* ZrNi2 (space group Fd-3m): DFT-PBE atomic volume 14.1 Å^3/atom [experimental value: volume 13.78 Å³/atom (diffraction)]
* Na4RuIrO6 (space group C2), +1% [100] uniaxial strain: DFT-PBEsol atomic volume 11.2 Å^3/atom
* Al8C3Ge3 (space group C2/m): DFT-PBEsol atomic volume 15.8 Å^3/atom
* Zr4MgGeC2 (space group P-6m2): DFT-PBEsol atomic volume 17.4 Å^3/atom
* PHF2 (space group P212121), -2% biaxial strain parallel to (001): PET-MAD-S 1.6+D3(BJ) (machine-learned potential) atomic volume 12.8 Å^3/atom
* ZnGaAlSe4 (space group I-4), P = 1 GPa: DFT (LDA) atomic volume 22.4 Å^3/atom
* ordered Zr0.5Ti0.5N (space group R-3m): DFT-PBEsol atomic volume 10.6 Å^3/atom
* Cd2InVO6 (space group C2/m), +1% uniaxial strain along [001]: DFT-PBEsol atomic volume 11.7 Å^3/atom
* Bi4O4SeTe (space group C2/m): MACE-MPA-0 (machine-learned potential) atomic volume 19.8 Å^3/atom
* vacancy-ordered double perovskite cesium chlorostannate, -1.2% biaxial strain parallel to (001): DFT-r2SCAN atomic volume 31.6 Å^3/atom [experimental value: unstrained Cs2SnCl6 (Fm-3m): volume 30.77 Å³/atom (diffraction)]
* CuO (space group P42/mmc), at 8 GPa: CHGNet 0.3.0 (machine-learned potential) atomic volume 10.4 Å^3/atom [experimental value: CuO (C2/c) at ambient pressure: volume 10.13 Å³/atom (diffraction)]
* Mg3Cd (space group Pm-3m), +2.4% uniaxial strain along [001]: RPBE atomic volume 22.9 Å^3/atom
* TaMo3CN (space group Cm), +0.75% biaxial strain parallel to (001): DFT-r2SCAN atomic volume 12.7 Å^3/atom
* PbSi7C8 (space group P3m1), -0.75% uniaxial strain along [0001]: DFT (LDA) atomic volume 10.9 Å^3/atom
* rock-salt SnAs (space group Fm-3m), at 2 GPa: DFT-PBEsol atomic volume 22.7 Å^3/atom
* disilver carbonate (space group C2/m), P = 7.5 GPa: DFT-r2SCAN atomic volume 11.4 Å^3/atom [experimental value: Ag2CO3 (P21/m) at ambient pressure: volume 12.57 Å³/atom (diffraction)]
* zinc-blende indium mononitride: DFT-PBEsol atomic volume 15.5 Å^3/atom [experimental value: InN (P63mc): volume 15.39 Å³/atom (diffraction)]
* Pt3RuSiGe3 (space group Pm): PET-OMat-S (machine-learned potential) atomic volume 16.0 Å^3/atom
* GaAl2P2As (space group P3m1): DFT-PBE atomic volume 21.8 Å^3/atom
* wurtzite tin monocarbide (space group P63mc): PET-OMAD-S (machine-learned potential) atomic volume 15.9 Å^3/atom
* Ba4Zr3TiO12 (space group P4/mmm): DFT-r2SCAN atomic volume 14.4 Å^3/atom
* YTaO4 (space group P-4m2), at 3 GPa: PET-OMat-S (machine-learned potential) atomic volume 11.5 Å^3/atom [experimental value: YTaO4 (P2/c) at ambient pressure: volume 12.22 Å³/atom (diffraction)]
* CaFe2ZrO6 (space group R3): DFT-PBE atomic volume 11.3 Å^3/atom
* KMgNiO6I (space group P312), +2.4% biaxial strain in the (0001) plane: DFT-PBEsol atomic volume 15.7 Å^3/atom